First-principles data

| compound | space group | case | functional | remark | electron affinity (EA) [eV] | expt. |
|---|---|---|---|---|---|---|
| moganite (SiO₂) | - | (001) face, 13.7 Å slab | DFT (r2SCAN) | - | 4.38 | SiO2 (amorphous): electron affinity 0.9 eV (300 K, approximate) |
| GaAl₂P₃(010) slab | Imm2 | 17.4 Å slab | PBE+D3(BJ) | - | 4.39 | - |
| HfSe₂ | - | neutral V_Se in a sheet, calculated in a cell of 36 atoms | hybrid DFT (HSE06) | - | 4.63 | - |
| O3-KCrS₂(112̄0) slab | - | 7.2 Å slab | PW91 | - | 3.22 | - |
| ferroelectric LiNbO₃(112̄0) slab | R3c | 7.8 Å slab | DFT (PBE) | - | 4.12 | LiNbO3 (R3c): electron affinity 1.5 eV |
| InSb3S3Te3 | - | sheet | DFT (PBE) | doubtful | 4.83 | - |
| cinnabar CdTe(101̄0) slab | P3₁21 | 5.2 Å slab | DFT (PBE) | - | 4.07 | CdTe (F-43m): electron affinity 4.28 eV |
| As₂O₃ | Fdd2 | two-dimensional crystal, 1-layer-thick film | HSE06@PBE | - | 1.47 | - |
| GeSc2S4 | I-4m2 | (100) surface, 5.2 Å film | DFT-LDA | - | 4.27 | - |
| Mg₃NiC₄(010) slab | Immm | 4.3 Å slab | DFT (PBEsol) | - | 3.34 | - |
| Si₃GeSn₂(112̄0) slab | P3m1 | 4.2-Å-thick slab passivated with hydrogen | DFT (PBE) | - | 3.11 | - |
| α-CdSO4 | Pmn21 | (100) surface, 13.1 Å film | DFT (PBE) | - | 4.81 | - |
| SnGeHf₂O₆ | - | two-dimensional crystal | DFT-LDA | doubtful | 3.08 | - |
| CdHgSTe(112̄0) slab | R3m | 4.4 Å slab | PBE+D3 | - | 3.68 | - |
| InGaAsSb(112̄0) slab | R3m | 6.6 Å slab | DFT (PBE) | - | 4.56 | - |
| Si2N2O | Cmc21 | (110) surface, 4.7 Å film | DFT (PBEsol) | - | 3.47 | - |
| wurtzite CdSe | P63mc | (10-10) surface, 3.8 Å film | HSE06@PBE | - | 3.75 | CdSe (wurtzite, P63mc): electron affinity 4.95 eV (300 K) |
| Sb₄S₃Te₃ | Cm | two-dimensional crystal, 1-layer-thick film | HSE06@PBE | doubtful | 4.31 | - |
| AgGaSeTe(112̄0) slab | P3m1 | 5.8 Å slab | DFT (PBEsol) | doubtful: the cells may differ in a second way, such as a distortion that only some of them made, so their differences needn't come from the stated change | 4.38 | - |
| ZrTiO4 | P2/c | (001) surface, 10.2 Å film | DFT (PBEsol) | - | 3.82 | - |
| MgZnO₂(110) slab | P4/mmm | 4.3 Å slab | vdW-DF-C09 | - | 3.19 | - |
| alpha-SnO | P4/nmm | sheet, 1 layer | DFT-LDA | - | 2.78 | SnO (P4/nmm): electron affinity 3.8 eV (printed film about 4 nm thick, UPS) |
| tetragonal double perovskite Sr₂GaSbO₆(100) slab | - | 5.5 Å slab | r2SCAN+D3(BJ) | - | 2.93 | - |
| In2CS | R3m | (11-20) surface, 11.5 Å film | DFT (r2SCAN) | - | 4.33 | - |